| Crystal | Space group | System | measured | Method | Result |
|---|---|---|---|---|---|
| TaC | P3m1 | at 4.5 GPa | TaC (Fm-3m) at ambient pressure: volume 11.04 Å³/atom (diffraction) | PET-MAD-S 1.6 (machine-learned potential) | volume 13.7 Å³/atom |
| TiCo | R-3m | - | - | DFT (LDA) | density of states within about 0.2 eV of the Fermi level 1.005 states/eV per atom; mean Fermi velocity 3.825 10⁵ m/s |
| BaMoO3 | Pm-3m | on the lattice of BaPbO3 | - | DFT-PBEsol | density of states within about 0.2 eV of the Fermi level 0.517 states/eV per atom |
| intermetallic MoRe | P3m1 | - | - | RPBE | density of states within about 0.2 eV of the Fermi level 1.123 states/eV per atom; mean Fermi velocity 3.721 10⁵ m/s |
| ZnGeAs2 | R3m | - | ZnGeAs2 (chalcopyrite, I-42d): band gap 1.15 eV (at Γ) | DFT-PBEsol | calculated band gap 0.00 eV |
| 2H-SiC | P63mc | +1.5% biaxial strain in the (0001) plane | - | PET-OMat-S (machine-learned potential) | lowest optical phonon at the zone centre (negative if imaginary) 257.8 cm⁻¹ |
| NiAs-type magnesium sulfide | - | - | - | DFT-HSE06 | calculated band gap 4.46 eV |
| intermetallic Co2Al5 | P63/mmc | +1.5% (0001) biaxial strain | - | DFT-PBEsol | density of states within about 0.4 eV of the Fermi level 0.301 states/eV per atom; energy relative to the unstrained cell 5.579 meV/atom; mean in-plane stress, positive in tension 4.284 GPa |